Calculated properties

At the LDA level, Y2S2Te (space group P-3m1) shows an E_f of -2.0 eV/atom. At the PET-MAD-S 1.6 (machine-learned potential) level, Ti3V2N4 (space group C2/m) shows a volume per atom of 10 A^3/atom. According to SevenNet-0 (machine-learned potential), Ca₃WO₆ (space group P2₁/c) has a volume per atom of 13 A^3/atom. In the lab, it shows a volume of 12.91 Å³/atom (diffraction). According to PBEsol, Ba₂MnNiAs₂N (space group P1) (collinear up-up-down state) has a net magnetic moment μ of 0.1 μB per atom. According to PBEsol+D3(BJ), CBrN (space group Pmmn) (at a pressure of 1.5 GPa) (remark: without LO-TO splitting) has an ω_max(Γ) of 2176 cm⁻¹. At the HSE06 level, Pd₂Ga (space group I4/mcm) shows a volume per atom of 15 A^3/atom. Measurements on Pd2Ga (Pnma) find a volume of 14.54 Å³/atom (diffraction). According to HSE06+D3, C₆H₁₀N₄O (space group P1̄) has a calculated smallest valence-to-conduction band gap at the same k-point of 5.172 eV. At the r2SCAN level, AgF₂H (space group R3̄m) shows a single-crystal elastic constant C11 of 44.08 GPa, a single-crystal elastic constant C12 of 43.32 GPa, a single-crystal elastic constant C13 of 53.58 GPa, a single-crystal elastic constant C33 of 77.89 GPa and a single-crystal elastic constant C44 of 1.95 GPa.